Computed values

When ThCr2Si2-type Co2LaSi2 is calculated with r²SCAN, the max. atomic moment is 0.77 μB, the magnetization is 0.00 T, the magnitude of the spin polarization at the Fermi level is 0.00 % and the ferromagnetic stabilization energy relative to the lowest competing magnetic order is -11 meV per magnetic atom.
We ran HSE06 on trirutile-type nickel tantalate and found that its max. atomic moment is 1.73 μB, its magnetization is 0.00 T and its ferromagnetic stabilization energy relative to the lowest competing magnetic order is -3 meV per magnetic atom. Experimentally, it has an ordered moment of 1.93 μB (for Ni, at 2 K, by neutron diffraction, on a powder).
When Ba3Sn2 (P4/mbm) is calculated with r²SCAN (remark: the magnetic order is undecided), the max. atomic moment is 0.08 μB, the magnetization is 0.02 T and the magnitude of the spin polarization at the Fermi level is 31 %.
When Co10Ge3O16 (#166) is calculated with r²SCAN+U, the max. atomic moment is 2.62 μB, the magnetization is 0.47 T and the ferromagnetic stabilization energy relative to the lowest competing magnetic order is -37 meV per magnetic atom.
We ran r²SCAN on Al4Fe3Mn2 (#164) and found that its max. atomic moment is 3.29 μB, its magnetization is 1.33 T, its magnitude of the spin polarization at the Fermi level is 31 % and its ferromagnetic stabilization energy relative to the lowest competing magnetic order is 73 meV per magnetic atom.
We ran r²SCAN on Ga2Co3Mn (#65) and found that its max. atomic moment is 3.36 μB, its magnetization is 0.00 T, its magnitude of the spin polarization at the Fermi level is 0.00 % and its ferromagnetic stabilization energy relative to the lowest competing magnetic order is -28 meV per magnetic atom.
We ran r²SCAN on Al4Fe8Y (#139) and found that its max. atomic moment is 2.84 μB, its magnetization is 1.21 T, its magnitude of the spin polarization at the Fermi level is 27 % and its ferromagnetic stabilization energy relative to the lowest competing magnetic order is 85 meV per magnetic atom.
When Co3Ir7 (C2/m) is calculated with r²SCAN, the max. atomic moment is 1.97 μB, the magnetization is 0.00 T, the magnitude of the spin polarization at the Fermi level is 0.00 % and the ferromagnetic stabilization energy relative to the lowest competing magnetic order is -44.5 meV per magnetic atom.